{"compound": "CoGa2O4", "space_group": "Imma", "method": "optB88-vdW", "volume [Å³/atom]": 10.5}
{"compound": "orthorhombic perovskite NbAgO3", "space_group": "Pbcm, no. 57", "experimental value": "volume = 12.15 Å³/atom (292 K, diffraction)", "method": "HSE06", "volume [Å³/atom]": 12.3}
{"compound": "titanite-type CaSi2O5", "experimental value": "volume = 10.00 Å³/atom (diffraction)", "method": "vdW-DF3-opt2", "volume [Å³/atom]": 10.1}
{"compound": "MgSrF4", "space_group": "P21, no. 4", "experimental value": "volume = 13.31 Å³/atom (298 K, diffraction)", "method": "HSE06", "volume [Å³/atom]": 13.4}
{"compound": "AlB2-type CrB2", "space_group": "P6/mmm, no. 191", "experimental value": "volume = 7.82 Å³/atom (diffraction)", "method": "r2SCAN+D4", "volume [Å³/atom]": 7.7}
{"compound": "CsSnI3", "space_group": "Pnma", "experimental value": "volume = 43.59 Å³/atom (300 K, diffraction)", "method": "revPBE", "remark": "it relaxed far from the starting structure", "volume [Å³/atom]": 51.6}
{"compound": "luberoite (Pt5Se4)", "experimental value": "volume = 18.35 Å³/atom (diffraction)", "method": "PBE+D3", "volume [Å³/atom]": 18.5}
{"compound": "NaH3Se2O6", "space_group": "P21/c, no. 14", "method": "HSE06", "volume [Å³/atom]": 12.7}
{"compound": "CuHgSe2O6", "space_group": "P21/c, no. 14", "experimental value": "volume = 14.51 Å³/atom (293 K, diffraction)", "method": "vdW-DF2", "volume [Å³/atom]": 16.3}
{"compound": "SrO2H2", "space_group": "Pnma, no. 62", "method": "LDA", "volume [Å³/atom]": 10.6}
{"compound": "ZnGd2BaO5", "space_group": "Pnma, no. 62", "experimental value": "volume = 14.34 Å³/atom (diffraction)", "method": "HSE06", "volume [Å³/atom]": 14.3}
{"compound": "cubic Sc2O3", "space_group": "Ia-3", "experimental value": "volume = 11.80 Å³/atom (diffraction)", "method": "r2SCAN, at 300 K with vibrations", "volume [Å³/atom]": 12.0}
{"compound": "D03 Mn3Si", "experimental value": "volume = 11.67 Å³/atom (diffraction)", "method": "PBE", "volume [Å³/atom]": 11.2}
{"compound": "La3Te4", "space_group": "I-43d", "experimental value": "volume = 31.88 Å³/atom (diffraction)", "method": "AM05", "volume [Å³/atom]": 31.0}
{"compound": "Ag2NbS8P2", "space_group": "Pnma, no. 62", "experimental value": "volume = 20.92 Å³/atom (diffraction)", "method": "revPBE", "volume [Å³/atom]": 23.6}
{"compound": "D024 Pd3Ti", "experimental value": "Pd3Ti (Pm-3m): volume = 13.94 Å³/atom (diffraction)", "method": "RPBE", "volume [Å³/atom]": 15.5}
{"compound": "cubic SrF2", "experimental value": "volume = 15.54 Å³/atom (diffraction)", "method": "B3LYP", "volume [Å³/atom]": 16.7}
{"compound": "wolframite-type MoMnO4", "space_group": "P2/c, no. 13", "experimental value": "MoMnO4 (C2/m): volume = 14.23 Å³/atom (diffraction)", "method": "r2SCAN+D4", "volume [Å³/atom]": 11.1}
{"compound": "LuNi", "space_group": "Pnma", "method": "r2SCAN0", "volume [Å³/atom]": 18.6}
{"compound": "ilmenite-type BiNaO3", "experimental value": "volume = 14.30 Å³/atom (diffraction)", "method": "PBE0", "volume [Å³/atom]": 14.4}
{"compound": "Cu3Mg(OH)6Cl2", "space_group": "P-3m1", "experimental value": "volume = 10.88 Å³/atom (293 K, diffraction)", "method": "vdW-DF2", "volume [Å³/atom]": 11.8}
{"compound": "KYbW2O8", "space_group": "C2/c", "method": "RPBE", "volume [Å³/atom]": 14.2}
{"compound": "c-BP", "experimental value": "volume = 11.77 Å³/atom (diffraction)", "method": "r2SCAN-L", "volume [Å³/atom]": 11.7}
{"compound": "OsGe2", "space_group": "C2/m", "method": "B3LYP", "volume [Å³/atom]": 16.3}
{"compound": "BiTlS2", "space_group": "R-3m, no. 166", "experimental value": "volume = 26.59 Å³/atom (295 K, diffraction)", "method": "BEEF-vdW", "volume [Å³/atom]": 28.7}
{"compound": "Nb", "space_group": "Im-3m", "experimental value": "volume = 17.98 Å³/atom (diffraction)", "method": "LDA", "volume [Å³/atom]": 17.1}
{"compound": "B2 TiRu", "space_group": "Pm-3m", "experimental value": "volume = 14.47 Å³/atom (diffraction)", "method": "B3LYP", "volume [Å³/atom]": 14.7}
{"compound": "NiLa3", "space_group": "Pnma, no. 62", "method": "r2SCAN+rVV10", "volume [Å³/atom]": 29.4}
{"compound": "spinel-type K2CdC4N4", "experimental value": "volume = 24.06 Å³/atom (diffraction)", "method": "optB88-vdW", "volume [Å³/atom]": 23.8}
{"compound": "rocksalt ThC", "method": "PBEsol", "volume [Å³/atom]": 18.6}
{"compound": "AgLaSb2", "space_group": "P4/nmm, no. 129", "method": "PBE", "volume [Å³/atom]": 26.9}
{"compound": "cubic double perovskite WZnBa2O6", "experimental value": "volume = 13.37 Å³/atom (diffraction)", "method": "revPBE+D3", "volume [Å³/atom]": 13.5}